First-principles data

crystal & space group & method & remark & result & measured \\
\hline
BiOsO4 & C2/c & DFT (r2SCAN) & - & max. atomic moment 1.12 μB; saturation magnetization 0.00 T; energetic preference for ferromagnetism over the lowest-lying alternative ordering -208 meV per magnetic atom & - \\
CsFeSe$_3$Zn & Ama2 & r2SCAN+rVV10 & - & max. atomic moment 3.30 μB; saturation magnetization 0.00 T & - \\
O$_6$ThV$_2$ & P4/mmm & DFT (r2SCAN) & the magnetic order is undecided & max. atomic moment 0.80 μB; saturation magnetization 0.21 T; modulus of the electron spin polarization P(E$_F$) 100 %; energetic preference for ferromagnetism over the lowest-lying alternative ordering 2 meV per magnetic atom & - \\
K$_2$MnS$_2$ & Ibam & DFT (r2SCAN) & - & max. atomic moment 4.06 μB; saturation magnetization 0.00 T; energetic preference for ferromagnetism over the lowest-lying alternative ordering -203 meV per magnetic atom & ordered moment = 2.279 μB (orthorhombic K2MnS2 type, single crystal, for Mn, 4 K, single-crystal neutron diffraction) \\